Benchmark for full-Heusler Fe2MnSi

Volume. Calculations give 10.9 Å³/atom with SevenNet-l3i5 (machine-learned potential), 10.23 Å³/atom with LDA, 10.63 Å³/atom with PBE+D3, 10.53 Å³/atom with SCAN, 10.8 Å³/atom with r²SCAN, 10.92 Å³/atom with GGA-PBE, 12.23 Å³/atom with HSE06+D3, 12.86 Å³/atom with PBE0, 12.98 Å³/atom with HSE, 11.55 Å³/atom with vdW-DF2, 10.66 Å³/atom with r2SCAN+D3, 10.52 Å³/atom with GGA-PBEsol, 10.55 Å³/atom with MS0 and 11.1 Å³/atom with revPBE. Experiment gives 10.92 Å³/atom (diffraction).

Lattice constant a. Calculations give 5.522 Å with revPBE+D3, 5.589 Å with GGA-PBE, 5.605 Å with BEEF-vdW, 5.521 Å with GGA-PBEsol, 5.515 Å with AM05, 5.54 Å with PBE+D3, 5.557 Å with optB86b-vdW, 5.469 Å with LDA, 5.696 Å with vdW-DF2, 5.527 Å with revTPSS, 5.551 Å with r²SCAN, 5.609 Å with rVV10, 5.633 Å with RPBE and 5.588 Å with optB88-vdW. Experiment gives 5.663 Å (L21, 298 K), 5.663 Å (L2_1 full Heusler, 300 K, powder XRD) and 5.671 Å (L2_1).

Net moment. Calculations give 0.75 μB/atom with rMS-RPBEl, 1.707 μB/atom with HLE17, 0.748 μB/atom with LDA, 0.75 μB/atom with MS0, 2.224 μB/atom with HSE, 0.75 μB/atom with PBEsol+SOC, 0.75 μB/atom with SCAN, 0.75 μB/atom with GGA-PBE, 0.75 μB/atom with MS2, 0 μB/atom with r²SCAN, 0.75 μB/atom with optB86b-vdW, 0 μB/atom with OFR2, 0.085 μB/atom with PBE0 and 0.75 μB/atom with GGA-PBEsol. Experiment gives 0.44 μB (saturation moment per atom, L21, spontaneous magnetisation at 4.2 or 5 K), 0.625 μB (saturation moment per atom, isothermal magnetization at 100 K), 0.65 μB (saturation moment per atom, magnetization) and 0.525 μB (saturation moment per atom, magnetization).